Ga5Al3Se6S2 (P3m1) / SevenNet-0+D3(BJ) (machine-learned potential) (remark: without LO-TO splitting) / ω_max(Γ): 479 cm-1
orthorhombic K2PbO3 (potassium plumbate) (No. 63) / SevenNet-0 (machine-learned potential) (remark: without LO-TO splitting) / ω_max(Γ): 569 cm-1
tetragonal ScNb3Al12 intermetallic (No. 99) / MACE-MPA-0 (machine-learned potential) (remark: without LO-TO splitting) / ω_max(Γ): 364 cm-1
L10 FePt (P4/mmm) / MACE-MPA-0 (machine-learned potential) (remark: without LO-TO splitting) / ω_max(Γ): 198 cm-1
tetragonal YAlN2 (yttrium aluminum nitride) (No. 123) / PET-MAD-S 1.6 (machine-learned potential) (remark: without LO-TO splitting) / ω_max(Γ): 617 cm-1
trigonal Hg2ZnS3 (mercury zinc sulfide) (No. 156), on the lattice of Cd2ZnS3 / PBE (remark: without LO-TO splitting) / ω_max(Γ): 312 cm-1
rhombohedral YInGa2O6 (yttrium indium gallium oxide) (No. 146) / MACE-MPA-0 (machine-learned potential) (remark: without LO-TO splitting) / ω_max(Γ): 613 cm-1
orthorhombic MgAl3 intermetallic (No. 65) / MEAM (force field) (remark: without LO-TO splitting) / ω_max(Γ): 330 cm-1
monoclinic GeCSi10 (No. 8), +2.25% shear strain between [010] and [001] / PBE (remark: without LO-TO splitting) / ω_max(Γ): 664 cm-1
trigonal AgCuCo intermetallic (No. 156) / PET-OMat-S (machine-learned potential) (remark: not the ground state; without LO-TO splitting) / ω_max(Γ): 232 cm-1
HfSnO4 (Cmmm), on the lattice of HfGeO4 / LDA (remark: without LO-TO splitting) / ω_max(Γ): 937 cm-1
cubic Li2Pb intermetallic (No. 225) / PBEsol (remark: without LO-TO splitting) / ω_max(Γ): 269 cm-1
cubic W6PtCo intermetallic (No. 200) / PET-OMat-S (machine-learned potential) (remark: without LO-TO splitting) / ω_max(Γ): 253 cm-1
beta-quartz silicon dioxide, -0.8% biaxial strain in the (0001) plane / non-SCC DFTB (tight binding) (remark: without LO-TO splitting) / ω_max(Γ): 1218 cm-1; vs experimental value: unstrained SiO2 (P42/mnm): highest zone-centre phonon = 966.2 cm⁻¹ (Raman)
rhombohedral InAl3O6 (indium aluminum oxide) (No. 148) / MACE-MPA-0+D3(BJ) (machine-learned potential) (remark: without LO-TO splitting) / ω_max(Γ): 680 cm-1
monoclinic Sc2InBN4 (No. 10) / PET-MAD-S 1.6 (machine-learned potential) (remark: without LO-TO splitting) / ω_max(Γ): 1564 cm-1
trigonal LaGdO3 (lanthanum gadolinium oxide) (No. 156) / MACE-MPA-0 (machine-learned potential) (remark: without LO-TO splitting) / ω_max(Γ): 458 cm-1
trigonal GeSi7C8 (No. 156) / PBE (remark: without LO-TO splitting) / ω_max(Γ): 917 cm-1
PtPdSn2 (P-3m1) / PET-OMat-S (machine-learned potential) (remark: without LO-TO splitting) / ω_max(Γ): 195 cm-1
trigonal InGaAlSb3 (indium gallium aluminum antimonide) (No. 156) / PBE (remark: without LO-TO splitting) / ω_max(Γ): 302 cm-1
tetragonal Li2ClF (No. 123), -1.5% uniaxial strain along [100] / PBE (remark: without LO-TO splitting) / ω_max(Γ): 466 cm-1
tetragonal SnO2 (stannic oxide) (No. 137) / SCAN (remark: without LO-TO splitting) / ω_max(Γ): 732 cm-1; vs experimental value: SnO2 (rutile, P42/mnm): highest zone-centre phonon = 782 cm⁻¹ (single crystal, B2g)
cubic MgSc intermetallic (No. 221) / PET-OMAD-S (machine-learned potential) (remark: without LO-TO splitting) / ω_max(Γ): 258 cm-1
rhombohedral NaNCO (No. 160), +1.6% uniaxial strain along [0001] / PBE (remark: without LO-TO splitting) / ω_max(Γ): 2242 cm-1
A7 antimony, at 0.5 GPa / SevenNet-l3i5 (machine-learned potential) (remark: without LO-TO splitting) / ω_max(Γ): 148 cm-1; vs experimental value: Sb (R-3m): highest zone-centre phonon = 150 cm⁻¹ (at room temperature, by Raman spectroscopy, on crystalline antimony of 99.999% purity)
Ta3SnTe6 (P63/mcm) / MACE-MPA-0 (machine-learned potential) (remark: without LO-TO splitting) / ω_max(Γ): 194 cm-1
orthorhombic MnSnO4 (manganese tin oxide) (No. 65) / PET-OMat-S (machine-learned potential) (remark: without LO-TO splitting) / ω_max(Γ): 711 cm-1
tetragonal Na2Au2TeSe (No. 99) / r2SCAN (remark: without LO-TO splitting) / ω_max(Γ): 168 cm-1
tetragonal LaIrSi3 (lanthanum iridium silicide) (No. 107), -2% biaxial strain in the (001) plane / r2SCAN (remark: without LO-TO splitting) / ω_max(Γ): 386 cm-1
monoclinic TaSbSe5 (No. 10) / MACE-MPA-0 (machine-learned potential) (remark: without LO-TO splitting) / ω_max(Γ): 240 cm-1
trigonal Y2InN3 (yttrium indium nitride) (No. 164) / LDA (remark: without LO-TO splitting) / ω_max(Γ): 571 cm-1
CuTe (copper(II) telluride), sheet, +4.5% biaxial strain in its plane / PBE (remark: without LO-TO splitting) / ω_max(Γ): 171 cm-1